## YNi2Si2 in I4/mmm, at p = 6 GPa
DFT (PBEsol) results
calculated VBM–CBM gap: 0.00 eV

## PbSrHfTiO6 in Pmm2
hybrid DFT (HSE06) results
calculated VBM–CBM gap: 3.74 eV

## SiO2 in Ima2
DFT (PBEsol) results
calculated VBM–CBM gap: 5.70 eV
experimental value: SiO2 (hexagonal, P3121): band gap 8.9 eV (direct)

## Cu3Au-type NbIr3
WC results
calculated VBM–CBM gap: 0.00 eV

## InGaAl2O6 in R3, -3.6% biaxial strain in the (10-10) plane
HSE06@PBE results
calculated VBM–CBM gap: 5.21 eV

## wurtzite BeO in P63mc
hybrid DFT (HSE06) results
calculated VBM–CBM gap: 9.35 eV
experimental value: band gap 10.6 eV (wurtzite)

## Mn4Se3Te in Pmm2
DFT (PBE) results
calculated VBM–CBM gap: 0.00 eV

## Fe2Sb in P4/nmm, fixed Fe2As cell
DFT (PBE) results
calculated VBM–CBM gap: 0.00 eV

## Zn3SeTe2 in Imm2
HSE03 results
calculated VBM–CBM gap: 1.69 eV

## Th2SbPTe2 in P-4m2, fixed Th2AsPTe2 cell
PBEsol+SOC results
calculated VBM–CBM gap: 0.00 eV

## RbYCr2O6 in P4/mmm, AFM, alternating (100) planes
hybrid DFT (HSE06) results
remark: doubtful: the step to a band edge, which was taken from another method's bands, may not hold here
calculated VBM–CBM gap: 0.62 eV

## B4N3As in P-6m2
PBE0 results
remark: doubtful
calculated VBM–CBM gap: 0.96 eV

## ordered InSe0.5S0.5 in P-6m2
HSE06@PBE results
calculated VBM–CBM gap: 1.16 eV

## HfS2 in Fd-3m, (111)-plane biaxial strain: +2%
PBE0@PBE results
calculated VBM–CBM gap: 2.23 eV
experimental value: unstrained HfS2 (P-3m1): band gap 1.96 eV (indirect)

## In3P2As in I-4m2
DFT (PBEsol) results
calculated VBM–CBM gap: 0.22 eV

## NaPO3 in R3m
HSE06@PBE results
calculated VBM–CBM gap: 4.64 eV

## Zr5CN4 in R-3m
DFT (PBE) results
calculated VBM–CBM gap: 0.00 eV

## HfWGeSiO8 in P-1
DFT (PBE) results
calculated VBM–CBM gap: 0.00 eV

## PbCdS2 in R-3m
hybrid DFT (HSE06) results
calculated VBM–CBM gap: 1.57 eV

## Ge6STe5 in P1
DFT (PBEsol) results
calculated VBM–CBM gap: 0.43 eV

## Li4Co3OF8 in Cm, -1% biaxial strain in the (100) plane
DFT (r2SCAN) results
calculated VBM–CBM gap: 1.29 eV

## PtSeTe in P3m1, (10-10)-plane biaxial strain: -3.6%
rev-vdW-DF2 results
calculated VBM–CBM gap: 0.00 eV

## ordered In0.75Ga0.25As in P-43m
HSEsol results
calculated VBM–CBM gap: 0.22 eV
experimental value: In0.75Ga0.25As (alloy, F-43m): band gap 0.57 eV (12 K, band-to-band photoluminescence peak)

## ordered Ge1.5Si1.5N4 in C2, under uniaxial strain of +2.4% in the [001] direction
HSE06@PBE results
calculated VBM–CBM gap: 4.68 eV